We ran DFT (PBEsol) on CaMg2PBi (P3m1) and found that its calculated max. energy gap near E<sub>F</sub> is 0.599 eV and its calculated occupied-unoccupied gap is 0.599 eV. When B substituting for Fe in rhombohedral BiFeO3 (R3c) (1 in 8) is calculated with HSE06 hybrid DFT, the calculated max. energy gap near E<sub>F</sub> is 3.457 eV, the calculated occupied-unoccupied gap is 3.457 eV, the net spin magnetization integrated over the cell is 5 μB and the highest spin moment of any atom is 4.070 μB. We ran HSE06 hybrid DFT on AlB<sub>2</sub>As<sub>3</sub> (P3m1) and found that its calculated max. energy gap near E<sub>F</sub> is 1.011 eV and its calculated occupied-unoccupied gap is 1.011 eV. When cadmium metatitanate (Pmc2<sub>1</sub>) is calculated with DD-RSH-CAM, the calculated max. energy gap near E<sub>F</sub> is 4.891 eV and the calculated occupied-unoccupied gap is 4.891 eV. Experimentally, CdTiO3 (phase not stated) has a band gap of 2.8 eV. When scandium sesquitelluride (Immm) is calculated with r2SCAN meta-GGA, the calculated max. energy gap near E<sub>F</sub> is 0.351 eV and the calculated occupied-unoccupied gap is 0.351 eV. We ran HSE06+D3(BJ) on a neutral Sn vacancy defect (site 1 of 3) in CdSnO<sub>2</sub> (P1) (cell size N<sub>atoms</sub> = 24) and found that its calculated max. energy gap near E<sub>F</sub> is 1.581 eV and its calculated occupied-unoccupied gap is 0.000 eV. When rutile GeO2 (P42/mnm) is calculated with DFT-LDA, the calculated max. energy gap near E<sub>F</sub> is 1.608 eV and the calculated occupied-unoccupied gap is 1.608 eV. Measurements on it find a band gap of 4.68 eV (rutile, 10 K, optical absorption). When the neutral As self-interstitial in Al<sub>6</sub>P<sub>4</sub>AsSb (Pm) (cell size N<sub>atoms</sub> = 48) is calculated with HSE06 hybrid DFT (remark: doubtful: a hybrid seldom loses a moment, so this one has probably kept a false state from its start), the calculated max. energy gap near E<sub>F</sub> is 1.130 eV, the calculated occupied-unoccupied gap is 0.000 eV, the net spin magnetization integrated over the cell is 0.000 μB and the highest spin moment of any atom is 0.000 μB. We ran MS1 on a neutral Ar interstitial in La2SnI2 (P-3m1) (35-atom cell) and found that its calculated max. energy gap near E<sub>F</sub> is 0.253 eV and its calculated occupied-unoccupied gap is 0.253 eV. We ran HSE06 hybrid DFT on CaMnGe<sub>2</sub>O<sub>7</sub> (C2) and found that its calculated max. energy gap near E<sub>F</sub> is 2.817 eV, its calculated occupied-unoccupied gap is 2.817 eV and its highest spin moment of any atom is 2.733 μB. When ScAlN2 (R3m) is calculated with DFT-LDA, the calculated max. energy gap near E<sub>F</sub> is 2.634 eV and the calculated occupied-unoccupied gap is 2.634 eV. We ran r2SCAN+rVV10 on a neutral O vacancy in MoOCl3 (P21/c) (40-atom cell) and found that its calculated max. energy gap near E<sub>F</sub> is 0.838 eV and its calculated occupied-unoccupied gap is 0.838 eV.